MoSi2-type Au2Al (I4/mmm) / r2SCAN meta-GGA / formation enthalpy: -0.31 eV atom⁻¹ [experiment: Au2Al (γ): formation enthalpy -104.7 kJ/mol]
tetragonal AgGaS₂ / DFT (PBEsol) / formation enthalpy: -0.52 eV atom⁻¹ [experiment: formation enthalpy -302.8 kJ/mol (298 K, EMF)]
BaSrMg₂Co₂Ga₄ (P4/mmm, #123), 1 + 1 superlattice / SOGGA / formation enthalpy: -0.27 eV atom⁻¹
Nb₂Fe (I4/mmm, #139) / MS-B86bl / formation enthalpy: -0.01 eV atom⁻¹
TaFe₂Ni₂Zn (P-4m2, #115), 2 + 2 superlattice / DFT-LDA (remark: doubtful) / formation enthalpy: -0.21 eV atom⁻¹
Ba₂Sr₂AgAuO₄F₂ (Cm, #8), 2 + 2 superlattice / rev-vdW-DF2 (remark: doubtful: it includes the strain energy of another functional's geometry) / formation enthalpy: -2.48 eV atom⁻¹
Ta₂WFe (P4/mmm, #123) / TM (remark: doubtful: it includes the strain energy of another functional's geometry) / formation enthalpy: -0.09 eV atom⁻¹
RhSbS (P2₁3, #198) / DFT (PBEsol) / formation enthalpy: -0.65 eV atom⁻¹
Mo₆AlPt (P-4m2, #115), 2 + 2 superlattice / LAK (remark: doubtful: it includes the strain energy of another functional's geometry) / formation enthalpy: -0.15 eV atom⁻¹
MoWPt4Pd4 (P2/m), 1 + 1 superlattice / WC (remark: doubtful: it includes the strain energy of another functional's geometry) / formation enthalpy: -0.23 eV atom⁻¹
MnCoFe2 (P4/mmm), 3 + 3 superlattice / DFT (PBEsol) / formation enthalpy: 0.04 eV atom⁻¹
ordered Ta₀.₅Nb₀.₅Ir₃ (P-6m2, #187), 1 + 1 superlattice / r2SCAN meta-GGA / formation enthalpy: -0.71 eV atom⁻¹
Ba₃Ca₃S₅ (Cm, #8), 1 + 1 superlattice / r2SCAN meta-GGA / formation enthalpy: -2.13 eV atom⁻¹
ordered Hf₁.₅Ti₁.₅Al (Pmm2, #25), 1 + 1 superlattice / rMS-RPBEl (remark: doubtful: it includes the strain energy of another functional's geometry) / formation enthalpy: -0.21 eV atom⁻¹
TiVB₂ (Pmc2₁, #26), 2 + 2 superlattice / RPA@r²SCAN / formation enthalpy: -0.84 eV atom⁻¹
Pb₅SnSe₆ (P4/mmm, #123) / DFT (PBEsol) / formation enthalpy: -0.52 eV atom⁻¹
Mg2La3Ga (Cmmm) / SevenNet-l3i5 (machine-learned potential) / formation enthalpy: -0.28 eV atom⁻¹
ordered Mg₂.₅Cd₂.₅Y (Pmma, #51), 2 + 2 superlattice / vdW-DF-cx (remark: doubtful: it includes the strain energy of another functional's geometry) / formation enthalpy: -0.16 eV atom⁻¹
Zr2SiGe (P21/c), 2 + 2 superlattice / DFT (PBEsol) / formation enthalpy: -0.96 eV atom⁻¹
Ta₅VPdAu (Pmm2, #25), 1 + 1 superlattice / DFT (PBEsol) / formation enthalpy: -0.10 eV atom⁻¹
Hf₃Zr₃Pt₄Ni₂ (Pm, #6), 1 + 1 superlattice / DFT (PBEsol) / formation enthalpy: -0.89 eV atom⁻¹
AgCu3Au3In (P3m1), 2 + 2 superlattice / PET-MAD-S 1.6 (machine-learned potential) / formation enthalpy: 0.01 eV atom⁻¹
ordered ZnTe₀.₅Se₀.₅ (I-42d, #122) / PET-OMat-S (machine-learned potential) / formation enthalpy: -0.58 eV atom⁻¹
ordered Ta₀.₅Nb₀.₅Mo₄ (P4/m, #83), 1 + 1 superlattice / SevenNet-0 (machine-learned potential) / formation enthalpy: -0.13 eV atom⁻¹
MgSnSbAs (Cc, #9) / DFT (PBEsol) / formation enthalpy: -0.18 eV atom⁻¹
ScNi (Pm-3m) / DFT (PBEsol) / formation enthalpy: -0.50 eV atom⁻¹ [experiment: formation enthalpy -89.3 kJ/mol (give or take 0.024, by direct synthesis calorimetry)]
CdSiAsP (I2₁2₁2₁, #24), 1 + 1 superlattice / vdW-DF-C09 (remark: doubtful: it includes the strain energy of another functional's geometry) / formation enthalpy: -0.12 eV atom⁻¹
TiCrAu₁₀ (Pmma, #51), 2 + 2 superlattice / DFT (PBEsol) / formation enthalpy: -0.07 eV atom⁻¹
PbSn₂S₂Se (Cmc2₁, #36) / DFT (PBEsol) / formation enthalpy: -0.47 eV atom⁻¹
WRh₂ (Cmcm, #63) / SevenNet-0 (machine-learned potential) / formation enthalpy: -0.34 eV atom⁻¹
α-CuInSe₂ / DFT (PBEsol) / formation enthalpy: -0.41 eV atom⁻¹ [experiment: formation enthalpy -200 kJ/mol]
BaHgO₂ (R-3m, #166) / mBEEF (remark: doubtful: it includes the strain energy of another functional's geometry) / formation enthalpy: -1.89 eV atom⁻¹